[DFT-r2SCAN] tetragonal La2Ni3AuAs4 (space group P-4m2, tetragonal), Ni_Au^0 center, 40-atom cell: density of states within about 0.4 eV of the Fermi energy = 0.448 states/eV per atom
[MACE-MPA-0 (machine-learned potential)] orthorhombic LaSc2Ga4 (space group Immm, orthorhombic): mean atomic volume = 21.9 A^3/atom
[DFT-r2SCAN] chalcopyrite ZnGeAs2 (space group I-42d), Bi substituting for Ge, 1 in 8: length of lattice vector a = 5.718 Å, c-axis length = 11.34 Å, average distance from the dopant site to its 4 nearest neighbors = 2.747 Å, ΔV_atom/V_atom = 2.852 %
[EV93] tetragonal AuGaSe2(101) slab (space group P42/m, tetragonal), 17.6 Å film: electron affinity = 3.36 eV
[DFT-r2SCAN] monoclinic In3Al2P5(010) slab (space group C2/m, monoclinic), 5.6 Å film: computed E_gap = 0.00 eV; vs expt.: In3Al2P5 (alloy, P63mc): band gap = 2.23 eV (nanostructure, 300 K, photoluminescence)
[DFT-PBEsol] rhombohedral SrCaF2 (space group R-3m, rhombohedral): density of states within about 0.2 eV of the Fermi energy = 0.244 states/eV per atom, mean magnitude of the group velocity on the Fermi surface = 2.722 10⁵ m/s
[DFT-PBEsol] tetragonal ZrNi2Si2 (space group I4/mmm, tetragonal), Fe_Si center, 1 in 10: length of lattice vector a = 3.708 Å, c-axis length = 9.733 Å, average distance from the dopant site to its 5 nearest neighbors = 2.299 Å, ΔV_atom/V_atom = -0.187 %
[BEEF-vdW] monoclinic HfZr4C5 (space group C2/m, monoclinic), V_C^0 center (site 3 of 3), 30-atom cell: density of states within about 0.4 eV of the Fermi energy = 0.165 states/eV per atom
[BEEF-vdW] Zn2SiO4 phase II, C_Si center, 1 in 8 (remark: doubtful: it includes the strain energy of another functional's geometry): substitutional energy = 5.94 eV
[DFT-PBEsol] hexagonal Hf6ZnSn2 (space group P-62m, hexagonal): lowest optical-branch frequency at the BZ center (negative for an imaginary mode) = 78.90 cm⁻¹
[PBEsol+DMFT] orthorhombic Ca2Co2GeN (space group Immm, orthorhombic): long-time d-shell moment in the paramagnet (maximum over sites) = 0.238 μB, largest instantaneous d-shell magnetic moment = 1.430 μB, quasiparticle mass enhancement 1/Z = 1.455
[DFT-HSE06] RbLiWO4 (space group I-4): computed maximum gap around the Fermi energy = 6.511 eV, computed HOMO-LUMO gap = 6.511 eV
[DFT-r2SCAN] orthorhombic BeCdSe2(100) slab (space group Pna21, orthorhombic), 10.1 Å film: VBM depth below vacuum = 6.13 eV
[HSE03] RuCo2CuAl4 (space group I4/mmm), (100) surface, 7.9 Å film (remark: doubtful: it includes the strain energy of another functional's geometry): surface formation energy = 1.69 J/m^2
[DFT-HSE06] orthorhombic Ti2Ru (space group Cmcm, orthorhombic), Ti_Ru^0 center, 36-atom cell: density of states within about 0.4 eV of the Fermi energy = 0.563 states/eV per atom
[DFT-PBEsol] hexagonal MnRh6SiAs3 (space group P-6m2, hexagonal), As_Rh^0 center (4-fold site), 33-atom cell: density of states within about 0.4 eV of the Fermi energy = 0.495 states/eV per atom, near-EF spin polarization = -12.74 %, total magnetic moment per cell = 12.83 μB, max. atomic spin moment ms = 4.185 μB